crystal  symmetry  case  functional  remark  result  observed
ordered W0.5Mo2.5Al  P-4m2  -  BEEF-vdW  -  near-Fermi-level density of states (DOS, window half-width ≈ 0.2 eV) 0.459 states/eV per atom  -
Ru5Al2In intermetallic  Cmmm  -  r2SCAN  -  near-Fermi-level density of states (DOS, window half-width ≈ 0.2 eV) 0.530 states/eV per atom; DOS spin polarization near EF -4.59 %; largest single-site spin moment (m_max) 1.582 μB  -
NiAg2CuSn2 intermetallic  Immm  -  TM  -  near-Fermi-level density of states (DOS, window half-width ≈ 0.2 eV) 0.444 states/eV per atom  -
CGe6Si3  R3m  biaxially strained by +1.2% in the (0001) plane  PBEsol  -  near-Fermi-level density of states (DOS, window half-width ≈ 0.2 eV) 0.061 states/eV per atom; elastic strain energy 3.288 meV/atom; ⟨σ∥⟩ (tension positive) 2.211 GPa  -
CGeSi  P-3m1  -  HSE06  -  near-Fermi-level density of states (DOS, window half-width ≈ 0.2 eV) 0.103 states/eV per atom  -
La2Zn5Al3 intermetallic  P-4m2  at p = 3 GPa  HSE06  doubtful  near-Fermi-level density of states (DOS, window half-width ≈ 0.2 eV) 0.314 states/eV per atom  -
ThCr2Si2-type BaRh2As2  I4/mmm  -  r2SCAN  -  near-Fermi-level density of states (DOS, window half-width ≈ 0.2 eV) 0.664 states/eV per atom  -
ScAg5  C2/m  -  r2SCAN  -  near-Fermi-level density of states (DOS, window half-width ≈ 0.2 eV) 0.454 states/eV per atom; polycrystalline shear modulus in the Voigt-Reuss-Hill approximation 29.89 GPa; E_Hill 81.36 GPa; ν_VRH 0.361; polycrystalline longitudinal elastic wave velocity vl 3.896 km/s; aggregate shear-wave velocity VS 1.818 km/s  -
Nb8Ag intermetallic  I4/mmm  -  vdW-DF-C09  -  near-Fermi-level density of states (DOS, window half-width ≈ 0.2 eV) 0.990 states/eV per atom  -
NbSTe  Imma  -  PBEsol  -  near-Fermi-level density of states (DOS, window half-width ≈ 0.2 eV) 0.519 states/eV per atom  -
Cu2Al3  P-3m1  +1.6% uniaxial strain along [1-100]  HSE06  -  near-Fermi-level density of states (DOS, window half-width ≈ 0.2 eV) 0.190 states/eV per atom  -
CuHf6SeTe  P-6  -  rMS-RPBEl  -  near-Fermi-level density of states (DOS, window half-width ≈ 0.2 eV) 0.484 states/eV per atom  -
barium gallium germanide (Ba3Ga4Ge2)  C2/m  biaxially strained by -0.75% in the (001) plane  r2SCAN  -  near-Fermi-level density of states (DOS, window half-width ≈ 0.2 eV) 0.392 states/eV per atom; elastic strain energy 1.201 meV/atom; ⟨σ∥⟩ (tension positive) -0.811 GPa  -
Sc5HfAu4 intermetallic  P4/mmm  -  AM05  -  near-Fermi-level density of states (DOS, window half-width ≈ 0.2 eV) 0.877 states/eV per atom  -
Cr2GeN  P63/mmc  -  v2-sregTM  -  near-Fermi-level density of states (DOS, window half-width ≈ 0.2 eV) 0.674 states/eV per atom; DOS spin polarization near EF 21.57 %; largest single-site spin moment (m_max) 2.176 μB  -
C40 niobium disilicide  P6422  -  r2SCAN  -  near-Fermi-level density of states (DOS, window half-width ≈ 0.2 eV) 0.352 states/eV per atom; polycrystalline shear modulus in the Voigt-Reuss-Hill approximation 152.0 GPa; E_Hill 357.5 GPa; elastic stiffness constant C11 368.2 GPa; elastic stiffness constant C12 68.08 GPa; elastic stiffness constant C13 81.81 GPa  shear modulus 153.2 GPa (single crystal, resonant ultrasound spectroscopy), Young's modulus 362.8 GPa, C11 380.2 GPa (single crystal, resonant ultrasound spectroscopy), C12 75.9 GPa (single crystal, resonant ultrasound spectroscopy), C13 88.3 GPa (single crystal, resonant ultrasound spectroscopy)
HgIrLi2  I4/mmm  -  LDA  -  near-Fermi-level density of states (DOS, window half-width ≈ 0.2 eV) 0.336 states/eV per atom  -
CePt4In intermetallic  F-43m  -  r2SCAN+SOC  -  near-Fermi-level density of states (DOS, window half-width ≈ 0.2 eV) 0.835 states/eV per atom  -
cobalt aluminum silicide (Co2AlSi2)  P-3m1  biaxially strained by -3% in the (0001) plane  r2SCAN  -  near-Fermi-level density of states (DOS, window half-width ≈ 0.2 eV) 0.251 states/eV per atom; elastic strain energy 28.22 meV/atom; ⟨σ∥⟩ (tension positive) -12.90 GPa  -
FeB-type titanium monoboride  -  -  HSE06  -  near-Fermi-level density of states (DOS, window half-width ≈ 0.2 eV) 0.336 states/eV per atom  -
calcium magnesium palladium silicide (CaMgPd2Si2)  P-3m1  uniaxial strain ∥ [11-20]: +1%  optB88-vdW  -  near-Fermi-level density of states (DOS, window half-width ≈ 0.2 eV) 0.415 states/eV per atom  -
cobalt aluminum germanide (CoAl2Ge2)  C2/m  keeping the CoAl2Si2 lattice  LDA  -  near-Fermi-level density of states (DOS, window half-width ≈ 0.2 eV) 0.266 states/eV per atom  -
ZrMnZn3Hg intermetallic  R3m  -  AM05  -  near-Fermi-level density of states (DOS, window half-width ≈ 0.2 eV) 0.470 states/eV per atom; DOS spin polarization near EF -34.31 %; largest single-site spin moment (m_max) 2.433 μB  -
PtPd4Cu3 intermetallic  Pmmm  -  vdW-DF-cx  -  near-Fermi-level density of states (DOS, window half-width ≈ 0.2 eV) 0.863 states/eV per atom  -
barium titanium tantalum oxide (Ba2TiTaO6)  Fm-3m  at p = 3 GPa  r2SCAN-L  -  near-Fermi-level density of states (DOS, window half-width ≈ 0.2 eV) 0.229 states/eV per atom  -
HfTa3 intermetallic  Fm-3m  -  WC  -  near-Fermi-level density of states (DOS, window half-width ≈ 0.2 eV) 1.549 states/eV per atom; ⟨vF⟩ 4.782 10⁵ m/s  -
zirconium titanium palladium silicide (ZrTiPd2Si4)  Pm  biaxially strained by -1.5% in the (001) plane  LDA  -  near-Fermi-level density of states (DOS, window half-width ≈ 0.2 eV) 0.445 states/eV per atom  -
Zr8W intermetallic  I4/mmm  -  PBEsol  -  near-Fermi-level density of states (DOS, window half-width ≈ 0.2 eV) 1.527 states/eV per atom  -
copper germanide (Cu5Ge)  R32  -  r2SCAN-L  -  near-Fermi-level density of states (DOS, window half-width ≈ 0.2 eV) 0.281 states/eV per atom  -
S4Te2VZr2  Cm  +4.5% shear, axes [010] and [001]  BEEF-vdW  -  near-Fermi-level density of states (DOS, window half-width ≈ 0.2 eV) 0.471 states/eV per atom; DOS spin polarization near EF 78.64 %; largest single-site spin moment (m_max) 1.302 μB  -
IrCoRhAl4 intermetallic  Amm2  (001) in-plane biaxial strain of +2%, no out-of-plane cell relaxation  r2SCAN  -  near-Fermi-level density of states (DOS, window half-width ≈ 0.2 eV) 0.412 states/eV per atom; elastic strain energy 14.29 meV/atom; ⟨σ∥⟩ (tension positive) 7.657 GPa  -
Cl4InOW  C2/m  keeping the WInOBr4 lattice  rev-vdW-DF2  doubtful: the average over energy may be far from the value at the Fermi level itself, and can even change the other way  near-Fermi-level density of states (DOS, window half-width ≈ 0.2 eV) 0.849 states/eV per atom  -